Simulation summary

## ReYB₄ (Cmmm, no. 65)
r2SCAN meta-GGA results
volume: 10.3 Å³/atom

## BaPdTe (P-6m2)
r2SCAN+rVV10 results
volume: 28.9 Å³/atom

## KRbO (R3̄m, no. 166)
r2SCAN+rVV10 results
volume: 23.1 Å³/atom

## antifluorite Li₂Te
r2SCAN+rVV10 results
volume: 22.7 Å³/atom
lab value: volume = 22.93 Å³/atom (diffraction)

## ordered Sr₀.₅Ca₀.₅O (I4₁/amd, no. 141)
HSE06 hybrid DFT results
volume: 15.5 Å³/atom

## PbO (C2/c, no. 15)
r2SCAN+rVV10 results
volume: 19.1 Å³/atom
lab value: PbO (P4/nmm): volume = 19.83 Å³/atom (295 K, diffraction)

## TlPO₃ (P4̄2₁c, no. 114)
r2SCAN+rVV10 results
volume: 16.4 Å³/atom

## MgAs2O6 (P-31m)
r2SCAN meta-GGA results
volume: 10.0 Å³/atom